hexagonal Tl3ClBr2 (space group P-6m2), (0001) biaxial strain, ε = -2.4% by PBEsol -> theoretical Eg (direct) 2.061 eV
hexagonal HgZn (space group P-6m2) by PBE -> DOS within ~0.2 eV of EF 0.319 states/eV per atom
6R-CaSi2 by rVV10 -> DOS within ~0.2 eV of EF 0.159 states/eV per atom
triclinic La3Y3TaNbO14 (space group P1), (001) biaxial strain, ε = -0.8% by PBEsol (remark: doubtful) -> electron effective mass m* 1.72 mₑ
trigonal Ga2PAs (space group P3m1), +1.6% [0001] uniaxial strain by HSE06@PBE -> theoretical band gap Eg 1.62 eV [observed: unstrained Ga2PAs (alloy, F-43m): band gap 2.0 eV (300 K)]
hexagonal YSi2 (space group P6/mmm), (0001) biaxial strain, ε = +1% by PBEsol -> cell volume per atom 18.8 Å³ per atom [observed: unstrained YSi2 (P6/mmm): volume 17.53 Å³/atom (diffraction)]
MnFe3Co2Ni2 (space group Fmmm), +1% biaxial strain in the (001) plane by PBE -> cell volume per atom 11.8 Å³ per atom
orthorhombic In2Al2N3P (space group Pmm2), +3% [100] uniaxial strain by LDA -> cell volume per atom 14.7 Å³ per atom
rhombohedral YSc4N5 (space group R-3m) by PBE -> cell volume per atom 12.1 Å³ per atom
rhombohedral PbFe2HfO6 (space group R32) by PET-OMat-S (machine-learned potential) (remark: not the ground state; without LO-TO splitting) -> highest-frequency Γ mode without LO–TO splitting 654 1/cm
trigonal Cd6S5Se (space group P3m1) by MACE-MPA-0 (machine-learned potential) -> formation enthalpy -0.64 eV per atom
KSrHfBiO6 (space group F-43m), -1.5% biaxial strain in the (111) plane by PET-OMat-S+D3(BJ) (machine-learned potential) -> energy relative to the unstrained structure 5.074 meV atom⁻¹, average of the two in-plane principal stresses (tension taken as positive) -3.819 GPa
CuInP2Se6, sheet by rVV10 -> valence band maximum below the vacuum level 5.08 eV
cubic MgS (space group Fm-3m), with the lattice vectors of MgSe by r2SCAN -> bulk modulus K 41 GPa [observed: unstrained MgS (Fm-3m): bulk modulus 78.9 GPa]
hexagonal Ca3Ag3PAs2 (space group P-6) by MACE-MPA-0 (machine-learned potential) -> elastic modulus C44 36.72 GPa, polycrystalline Poisson's ratio ν (Hill average) 0.255, aggregate compressional wave velocity VP 4.531 km/s, transverse sound velocity vt of the polycrystalline aggregate 2.598 km/s, Debye temperature (elastic) 309.6 K
V4GeSi7 (space group C2) by PBEsol -> theoretical band gap Eg 0.00 eV
trigonal YLuAl2O6 (space group P-3m1) by mBJ -> hole conductivity effective mass (directional harmonic mean) 1.775 mₑ
rhombohedral NiFeO3 (space group R32) by revPBE -> DOS within ~0.2 eV of EF 0.630 states/eV per atom, largest single-site spin moment (m_max) 2.992 μ_B
hexagonal Mn6IrPt (space group P-6m2) by PW91 -> cell volume per atom 11.8 Å³ per atom
rhombohedral Pb2SSe (space group R-3m), (10-10)-plane biaxial strain: +2.4%, cell clamped out of plane by PET-OMAD-S (machine-learned potential) -> energy relative to the unstrained structure 10.60 meV atom⁻¹, average of the two in-plane principal stresses (tension taken as positive) 2.479 GPa
rhombohedral TiV3O6 (space group R3) by PBEsol -> cell volume per atom 9.7 Å³ per atom
Sn2GeSiO8 (space group Cmm2), -4.5% uniaxial strain along [001], other dimensions held by SevenNet-0 (machine-learned potential) -> energy relative to the unstrained structure 33.01 meV atom⁻¹, longitudinal stress in uniaxial tension (+) or compression (−) -23.34 GPa
WSSe (space group P-6m2) by GFN1-xTB (tight binding) -> cell volume per atom 17.8 Å³ per atom
clinopyroxene MgGeO3 by rigid-ion Morse (force field) -> cell volume per atom 11.6 Å³ per atom [observed: volume 10.88 Å³/atom (293 K, diffraction)]